Within r²SCAN+rVV10 and r²SCAN, tetragonal BiYOS2 in P4/nmm is found to have an electron Frohlich coupling of 0.787, an electron polaron binding of 25 meV, an electron polaron mass of 0.21 m_e, a hole Frohlich coupling of 0.782, a hole polaron binding of 25 meV and a hole polaron mass of 0.19 m_e. Within r²SCAN+rVV10, tetragonal GaInZnTe4 in I-4 (300 K) is found to have a frequency below which heat is carried (50%) of 29 cm-1 and a frequency below which heat is carried (90%) of 58 cm-1. Within r²SCAN+rVV10, triclinic YPS4 in P-1 (300 K) is found to have a frequency below which heat is carried (50%) of 38 cm-1 and a frequency below which heat is carried (90%) of 108 cm-1. cubic Ag2LiGe in Fm-3m was studied in r2SCAN meta-GGA, where its electron phonon coupling lambda equals 0.52, its three lowest branches share of lambda equals 56 %, its superconducting temperature equals 0.67 K, its superconducting temperature anisotropic equals 0.72 K, its superconducting temperature by McMillan's formula equals 0.84 K and its superconducting temperature by Allen and Dynes formula equals 0.86 K. hexagonal GaNiSm3S7 in P63 (600 K) was studied in r2SCAN meta-GGA, where its frequency below which heat is carried (50%) equals 35 cm-1 and its frequency below which heat is carried (90%) equals 87 cm-1. cubic InCu4Sc in F-43m was studied in r2SCAN meta-GGA (remark: without LO-TO splitting), where its top optical phonon equals 305 cm⁻¹. rhombohedral Mg2CaTeO6 in R3 (600 K) was studied in r2SCAN meta-GGA, where its cubic forces at classical thermal displacements percent of harmonic equals 19, its four phonon percent of heat carrying phonons scattering equals 7 and its tunnelling percent of conductivity equals 17. Within r²SCAN+U, monoclinic SrMo3O14P2 in P21/m is found to have a volume of 13 Å³ per atom. Experiment gives SrMo3O14P2 (P21/m) a volume of 13.07 Å³/atom (diffraction). Within r2SCAN meta-GGA, orthorhombic Li2GeO3 in Cmc21 is found to have a nearest neighbours (Ge–O) of 1.72 Å and a nearest neighbours (Li–O) of 1.93 Å. Within r2SCAN meta-GGA, monoclinic Ca2Ba3Ge2N6 in C2/c is found to have an electron Frohlich coupling of 1.51, an electron polaron binding of 67 meV, an electron polaron mass of 0.51 m_e, a hole Frohlich coupling of 3.41, a hole polaron binding of 156 meV and a hole polaron mass of 4.3 m_e. tetragonal Ga2FeSe4 in P-42m was studied in r²SCAN and PBEsol+U, where its strongest infrared line equals 217 cm-1, its strongest infrared line's intensity equals 456 km/mol, its total infrared intensity equals 1193 km/mol and its highest polar longitudinal frequency equals 289 cm-1. Within r²SCAN + spin-orbit coupling, conduction-band electrons in orthorhombic CeSrO3 in Pnma (remark: The electrons are so heavy that they may hop rather than move in bands, which the calculation assumes) is found to have a Seebeck coefficient at 300 K (doping 1e+18 per cm³) of -840 μV/K, a Seebeck coefficient at 300 K (doping 1e+19 per cm³) of -642 μV/K, a Seebeck coefficient at 300 K (doping 1e+20 per cm³) of -443 μV/K and a Seebeck coefficient at 300 K (doping 1e+21 per cm³) of -244 μV/K. cubic InAuZr6 in Pm-3 was studied in r2SCAN meta-GGA, where its resistivity at 300 K equals 49 μΩ cm. Within r²SCAN+rVV10, cubic Sc3SbTe3 in I4132 (600 K) is found to have a lattice thermal conductivity of 2.3 W/(m K), an isotopically pure lattice thermal conductivity of 2.4 W/(m K), a lattice thermal conductivity in 100 nm grains of 1.7 W/(m K), a lattice thermal diffusivity of 1.6 mm²/s, an isochoric heat capacity of 1.44 MJ/(m³ K) and a heat capacity weighted anharmonic linewidth percent of frequency of 2.6. Within r2SCAN meta-GGA, cubic Cr2MgS4 in Fd-3m is found to have a mean on site force constant (Mg) of 114 N/m, a mean on site force constant (Cr) of 195 N/m and a mean on site force constant (S) of 148 N/m. orthorhombic TlPO4 in Cmcm (600 K) was studied in r2SCAN meta-GGA, where its lattice thermal conductivity equals 1.7 W/(m K), its isotopically pure lattice thermal conductivity equals 1.7 W/(m K), its lattice thermal conductivity in 100 nm grains equals 1.5 W/(m K), its lattice thermal diffusivity equals 0.61 mm²/s, its isochoric heat capacity equals 2.77 MJ/(m³ K) and its heat capacity weighted anharmonic linewidth percent of frequency equals 7.2. Within HSE06 + spin-orbit coupling, electrons in KNO3 phase IV in Pnma (remark: The electrons are so heavy that they may hop rather than move in bands, which the calculation assumes) is found to have a Seebeck coefficient at 600 K (doping 1e+18 per cm³) of -800 μV/K, a Seebeck coefficient at 600 K (doping 1e+19 per cm³) of -601 μV/K, a Seebeck coefficient at 600 K (doping 1e+20 per cm³) of -403 μV/K and a Seebeck coefficient at 600 K (doping 1e+21 per cm³) of -203 μV/K. Within r²SCAN+rVV10, monoclinic AuBa5I5 in C2/m is found to have a rms displacement at 298 K (Ba, a) of 0.165 Å, a rms displacement at 298 K (Ba, b) of 0.143 Å, a rms displacement at 298 K (Ba, c) of 0.145 Å, a rms displacement at 298 K (Au, a) of 0.161 Å, a rms displacement at 298 K (Au, b) of 0.154 Å and a rms displacement at 298 K (Au, c) of 0.135 Å. Within r2SCAN meta-GGA, trigonal ScLaTeO6 in P-31c is found to have a mean phonon frequency (La) of 116 cm-1, a mean phonon frequency (Sc) of 292 cm-1, a mean phonon frequency (Te) of 256 cm-1 and a mean phonon frequency (O) of 437 cm-1. monoclinic Al2GaAs3 in Cc was studied in r2SCAN meta-GGA, where its vibrational free energy (50 K) equals 41 meV/atom, its vibrational free energy (100 K) equals 38 meV/atom, its vibrational free energy (200 K) equals 23 meV/atom, its vibrational free energy (298 K) equals -2 meV/atom, its vibrational free energy (600 K) equals -120 meV/atom and its vibrational free energy (1000 K) equals -334 meV/atom. Within r2SCAN meta-GGA, tetragonal Pd3NiS4 in P42/m (300 K) is found to have a frequency below which heat is carried (50%) of 57 cm-1 and a frequency below which heat is carried (90%) of 110 cm-1. Within r2SCAN meta-GGA, LaSeF in P-6m2 (at 600 K) is found to have a frequency below which heat is carried (50%) of 76 cm-1 and a frequency below which heat is carried (90%) of 125 cm-1. Within r²SCAN+U, rhombohedral MnZnO3 in R-3 (600 K) is found to have a median free path (heat carriers) of 20 nm, a median speed (heat carriers) of 3.9 km/s and a median lifetime (heat carriers) of 4.3 ps. Within r2SCAN meta-GGA, NbAs in P-6m2 is found to have a resistivity rise at 300 K of 0.39 % per K, a resistivity at 77 K of 2.9 μΩ cm, a current weighted mean free path at 300 K of 22 nm, a Drude lifetime at 300 K of 49 fs, an electronic thermal conductivity by Wiedemann Franz at 300 K of 28 W/(m K) and a plasma energy of 2.0 eV.